1. BaCoAgIn2 in I4mm: LAK (remark: doubtful) largest local spin magnetic moment μ_spin 1.899 Bohr magnetons
2. VRuO3 in R3c, #161: r2SCAN largest local spin magnetic moment μ_spin 1.421 Bohr magnetons
3. Cu2MnBr6, sheet, on the lattice of Cu2ReBr6: PBEsol largest local spin magnetic moment μ_spin 3.343 Bohr magnetons
4. Mn3AsO4F3 in R3: PBE+U largest local spin magnetic moment μ_spin 4.620 Bohr magnetons
5. layered perovskite Sr2MoO4, on the lattice of Sr2SnO4: PBEsol (remark: doubtful) largest local spin magnetic moment μ_spin 0.945 Bohr magnetons
6. Cr3Co2ZnO8 in R-3m, #166: PBE+U largest local spin magnetic moment μ_spin 2.880 Bohr magnetons
7. MnV2O6 in C2/m, at 16 GPa: PBE largest local spin magnetic moment μ_spin 3.986 Bohr magnetons
8. Hf2MoTiO8 in Pmm2, #25: WC largest local spin magnetic moment μ_spin 1.508 Bohr magnetons
9. Sr3CdIrO6 in R-3c, #167, +1.6% biaxial strain in the (0001) plane: r2SCAN largest local spin magnetic moment μ_spin 0.436 Bohr magnetons
10. BeFe5O8 in F-43m, #216: r2SCAN largest local spin magnetic moment μ_spin 3.980 Bohr magnetons
11. Cr3Re3C in Fd-3m, #227: PBE largest local spin magnetic moment μ_spin 0.000 Bohr magnetons
12. Ag3V2SbO6 in C2/m, #12: r2SCAN largest local spin magnetic moment μ_spin 1.770 Bohr magnetons
13. Co3Zn2O8 in P63mc: PBEsol largest local spin magnetic moment μ_spin 0.605 Bohr magnetons
14. Ca3CrGaO6 in R-3c, #167: PBE+U largest local spin magnetic moment μ_spin 2.950 Bohr magnetons
15. CuV2O6 in P-1, #2, +1.5% biaxial strain in the (010) plane, other dimensions held: PBEsol largest local spin magnetic moment μ_spin 0.562 Bohr magnetons, strain-induced change in total energy 3.168 meV atom⁻¹; vs measured: CuV2O6 (P-1): ordered moment = 0.72 μB (for Cu, assuming one of two possible magnetic structures, extrapolated to 0 K, by neutron diffraction, on a powder)
16. Na4Tl2Fe3O6 in C2/c, #15: r2SCAN largest local spin magnetic moment μ_spin 3.550 Bohr magnetons
17. MnP-type FeP: WC largest local spin magnetic moment μ_spin 0.540 Bohr magnetons; vs measured: ordered moment = 0.41 μB (MnP type, for Fe, double helix)
18. La4Al3FeO12 in Im-3m, #229, +1.2% biaxial strain in the (001) plane: PBE largest local spin magnetic moment μ_spin 0.894 Bohr magnetons, strain-induced change in total energy 2.196 meV atom⁻¹, avg. in-plane stress (+ = tension) 3.663 GPa
19. FeC2N2S2 in P-1, +0.8% biaxial strain in the (001) plane: optB88-vdW largest local spin magnetic moment μ_spin 1.842 Bohr magnetons; vs measured: unstrained FeC2N2S2 (C2/m): ordered moment = 4.95 μB (for Fe, 10 K, neutron powder diffraction)
20. Pd3V2Sb4 in P6_3/mmc, #194: PBE largest local spin magnetic moment μ_spin 0.730 Bohr magnetons
21. MnS in R-3m: PBE largest local spin magnetic moment μ_spin 4.086 Bohr magnetons; vs measured: MnS (α, Fm-3m): ordered moment = 5 μB (for Mn, 4.2 K)
22. Pr2TiAlO6 in R-3, #148: PBE largest local spin magnetic moment μ_spin 2.127 Bohr magnetons
23. Cs2MnFeF8 in P2_1/c, #14: r2SCAN largest local spin magnetic moment μ_spin 4.260 Bohr magnetons
24. AgCrP2Se6, sheet, +2.4% uniaxial strain in its plane, at right angles to a shortest lattice vector: PBEsol largest local spin magnetic moment μ_spin 2.683 Bohr magnetons, strain-induced change in total energy 2.716 meV atom⁻¹, uniaxial membrane stress (negative in compression) 1.104 N/m